DFT results

According to v2-sregTM, MnPt4Fe5 (P4/m) has a N(E) within ~0.2 eV of E$_F$ of 0.612 states/eV per atom, a spin polarization near the Fermi level of -34.77 % and a largest atomic spin magnetic moment of 3.440 Bohr magnetons.

At the PBEsol+SOC level, GaAg$_2$Au$_2$ (No. 127) (-3% uniaxial deformation along [110]) shows a N(E) within ~0.2 eV of E$_F$ of 0.332 states/eV per atom.

At the rSCAN level, HfSi (hafnium monosilicide) (No. 194) shows a N(E) within ~0.2 eV of E$_F$ of 0.159 states/eV per atom and an avg. Fermi velocity v$_F$ of 4.759 10⁵ m/s.

According to PBEsol, tetragonal SRO (No. 140) (pressure: 4.5 GPa) has a N(E) within ~0.2 eV of E$_F$ of 0.553 states/eV per atom, a spin polarization near the Fermi level of -18.52 % and a largest atomic spin magnetic moment of 0.811 Bohr magnetons. Experiment gives SrRuO3 (Pnma) an ordered moment of 1.4 μB (for Ru, at a low temperature, by neutron diffraction, on a powder).

At the LDA level, SnZn$_7$Ba$_2$ (No. 115) shows a N(E) within ~0.2 eV of E$_F$ of 0.639 states/eV per atom.

At the SOGGA level, HfN (hafnium nitride) (No. 189) shows a N(E) within ~0.2 eV of E$_F$ of 0.596 states/eV per atom.

At the rVV10 level, CdPI (No. 63) shows a N(E) within ~0.2 eV of E$_F$ of 0.176 states/eV per atom, a G$_H$ of 8.35 GPa, an E$_{VRH}$ of 22.62 GPa and an isotropic Poisson ratio (VRH) of 0.354.

At the vdW-DF3-opt2 level, Cu$_2$CaAs$_2$ (No. 129) shows a N(E) within ~0.2 eV of E$_F$ of 0.275 states/eV per atom.